LDA run on Rb2Cu2Cl3Br3 (space group #8) (remark: doubtful; without LO-TO splitting) finished: highest Γ-point phonon frequency = 257 1/cm
r²SCAN run on ordered Sn0.5Si0.5O2 (space group #20) finished: formation enthalpy = -2.21 eV per atom
LDA run on PbSiCSe (space group #160), at p = 2 GPa finished: calculated smallest direct gap = 0.642 eV
PET-OMat-S (machine-learned potential) run on HfWN2 (space group #187) finished: compression modulus = 311 GPa
PBE run on TaTiWMo (space group Pmmn), -3% uniaxial strain along [100] finished: electronic DOS in a window of about ±0.2 eV centered on the Fermi energy = 1.001 states/eV per atom
PBE run on Mn3Fe3Zr2N2 (space group #115) finished: volume = 11.4 Å3/atom
EAM (force field) run on TiMo3 (space group #223) finished: lowest Γ-point phonon frequency excluding acoustic modes (imaginary reported as negative) = 160.6 1/cm
r²SCAN run on Zr6FeTeS (space group P-6) finished: electronic DOS in a window of about ±0.2 eV centered on the Fermi energy = 0.763 states/eV per atom
PW91 run on CoRh2CuAl8 (space group #65), in the TiRh2CuAl8 lattice finished: calculated band gap Eg = 0.00 eV
PBE run on Cd3Cu3P4 (space group #111) finished: volume = 19.8 Å3/atom
LDA run on inverse perovskite Ba3PbO (space group Pm-3m) finished: longitudinal sound velocity vl (polycrystalline) = 3.414 km s⁻¹, aggregate shear-wave velocity VS = 2.000 km s⁻¹, θD from elastic constants = 210.9 K
r²SCAN run on Rb3B2V3O12 (space group #157) finished: maximum spin magnetic moment on a single atom = 0.000 μB
PBEsol run on VSeTe, sheet, +3% uniaxial strain in its plane, at right angles to a shortest lattice vector (remark: doubtful) finished: WF = 5.29 eV
MS2 run on rock-salt rubidium fluoride finished: calculated band gap Eg = 6.13 eV [measured: band gap = 10.35 eV (NaCl structure)]
PBE run on ScAg2Al (space group #225) finished: formation enthalpy = -0.33 eV per atom
r²SCAN run on rock-salt InN (space group Fm-3m) finished: volume = 12.6 Å3/atom [measured: InN (P63mc): volume = 15.39 Å³/atom (diffraction)]